## Sc₃AlIn₂N₆ (space group P31m), neutral interstitial nitrogen, 36-atom cell
DFT-HSE06 results
calculated widest DOS gap near the Fermi level EF: 1.565 eV
calculated energy gap between occupied and unoccupied states: 1.565 eV
M_tot per cell: 1 μ_B
largest local magnetic moment (spin contribution): 0.225 μ_B

## Sn2S3Se, sheet
DFT-PBEsol results
calculated widest DOS gap near the Fermi level EF: 0.867 eV
calculated energy gap between occupied and unoccupied states: 0.867 eV

## LiLa4CuO8 (space group Cmmm)
DFT-r2SCAN results
calculated widest DOS gap near the Fermi level EF: 1.117 eV
calculated energy gap between occupied and unoccupied states: 1.117 eV

## ordered MoSe₁.₂₅S₀.₇₅ (space group P1), neutral antisite selenium on the sulfur sublattice (site 1 of 3), 24-atom cell
HSE06@PBE results
calculated widest DOS gap near the Fermi level EF: 1.315 eV
calculated energy gap between occupied and unoccupied states: 1.315 eV

## β-silicon nitride, neutral nitrogen vacancy (site 2 of 2), 28-atom cell
DFT-HSE06 results
remark: doubtful
calculated widest DOS gap near the Fermi level EF: 1.998 eV
M_tot per cell: 0.000 μ_B
largest local magnetic moment (spin contribution): 0.000 μ_B
measured: undoped Si3N4 (Fd-3m): band gap = 4.85 eV (powder, soft X-ray emission and absorption)

## TiSiC₂ (space group Cm)
HSEsol results
calculated widest DOS gap near the Fermi level EF: 1.500 eV
calculated energy gap between occupied and unoccupied states: 1.500 eV

## LaYAl₂O₆ (space group R32), neutral antisite aluminum on the lanthanum sublattice, 40-atom cell
DFT-PBEsol results
calculated widest DOS gap near the Fermi level EF: 4.244 eV
calculated energy gap between occupied and unoccupied states: 4.244 eV

## zinc-blende gallium antimonide
PBE0 results
calculated widest DOS gap near the Fermi level EF: 1.387 eV
calculated energy gap between occupied and unoccupied states: 1.387 eV
measured: band gap = 0.67 eV (zincblende, 300 K)

## Ba₂TiSnO₆ (space group Fm-3m), indium at the tin position, 1 in 4
DFT-PBE results
calculated widest DOS gap near the Fermi level EF: 2.679 eV
calculated energy gap between occupied and unoccupied states: 0.000 eV

## Ge₂SiN₄ (space group Pm), carbon at the nitrogen position (site 4 of 8), 1 in 16
HSE06@PBE results
remark: doubtful
calculated widest DOS gap near the Fermi level EF: 1.898 eV

## ordered MoS₁.₂₅Se₀.₇₅ (space group P3m1), neutral antisite molybdenum on the selenium sublattice (site 3 of 3), 36-atom cell
HSEsol results
calculated widest DOS gap near the Fermi level EF: 0.285 eV
calculated energy gap between occupied and unoccupied states: 0.285 eV
M_tot per cell: 2 μ_B
largest local magnetic moment (spin contribution): 2.230 μ_B

## W4Se5Te3 (space group Cm)
DFT (LDA) results
calculated widest DOS gap near the Fermi level EF: 0.732 eV
calculated energy gap between occupied and unoccupied states: 0.732 eV

## Ba3CaF4Cl4 (space group I4mm)
r²SCANh+D4 results
calculated widest DOS gap near the Fermi level EF: 6.688 eV
calculated energy gap between occupied and unoccupied states: 6.688 eV

## InGa₂N₃ (space group P6₃mc)
DFT-PBEsol results
calculated widest DOS gap near the Fermi level EF: 0.471 eV
calculated energy gap between occupied and unoccupied states: 0.471 eV

## gamma-germanium(IV) nitride (space group Fd-3m), carbon at the nitrogen position, 1 in 16
HSE06+D3(BJ) results
calculated widest DOS gap near the Fermi level EF: 1.625 eV
calculated energy gap between occupied and unoccupied states: 0.000 eV
M_tot per cell: 0.999 μ_B
largest local magnetic moment (spin contribution): 0.304 μ_B

## Al2SeS, neutral Al vacancy (next to 1 Al and 3 S) in a sheet, 36-atom cell
revPBE+D3(BJ) results
calculated widest DOS gap near the Fermi level EF: 1.674 eV
calculated energy gap between occupied and unoccupied states: 0.000 eV

## Na₂HCl (space group C2/m), selenium at the chlorine position, under +0.5% of biaxial strain in the (10-10) plane ({211} on the underlying cubic axes), 1 in 9
HSE06@PBE results
calculated widest DOS gap near the Fermi level EF: 3.144 eV
calculated energy gap between occupied and unoccupied states: 1.288 eV
M_tot per cell: 1 μ_B
largest local magnetic moment (spin contribution): 0.333 μ_B

## Sc₃InAl₂N₆ (space group P3m1), neutral aluminum vacancy (site 2 of 2), 48-atom cell
DFT-HSE06 results
remark: doubtful: the moment doesn't fit the electron count, so bands are partly filled on this k-mesh
calculated widest DOS gap near the Fermi level EF: 0.384 eV
calculated energy gap between occupied and unoccupied states: 0.000 eV
M_tot per cell: 2.5 μ_B
largest local magnetic moment (spin contribution): 0.487 μ_B

## KSbSe₂ (space group P2/c), bismuth at the selenium position (site 2 of 2), 1 in 16
B3LYP results
remark: doubtful
calculated widest DOS gap near the Fermi level EF: 1.354 eV

## Ge3Si5 (space group R3m)
GFN1-xTB (tight binding) results
calculated widest DOS gap near the Fermi level EF: 0.287 eV
calculated energy gap between occupied and unoccupied states: 0.287 eV

## hexagonal barium iodide, selenium at the iodine position (4-fold site), 8.33% Se
HSE06+D3(BJ) results
calculated widest DOS gap near the Fermi level EF: 1.999 eV
calculated energy gap between occupied and unoccupied states: 1.703 eV
M_tot per cell: 1 μ_B
largest local magnetic moment (spin contribution): 0.418 μ_B

## 2H-MoS2 (space group P63/mmc), under +1% of biaxial strain in the (0001) plane
PBE0 results
calculated widest DOS gap near the Fermi level EF: 1.933 eV
calculated energy gap between occupied and unoccupied states: 1.933 eV

## Ge₃Si₄ (space group P1), neutral antisite silicon on the germanium sublattice (site 1 of 6), 28-atom cell
rSCAN results
calculated widest DOS gap near the Fermi level EF: 0.737 eV
calculated energy gap between occupied and unoccupied states: 0.737 eV

## Sc₂GaN₃ (space group P-3m1), aluminum at the gallium position, 1 in 4
PBE+D2 results
calculated widest DOS gap near the Fermi level EF: 0.707 eV
calculated energy gap between occupied and unoccupied states: 0.707 eV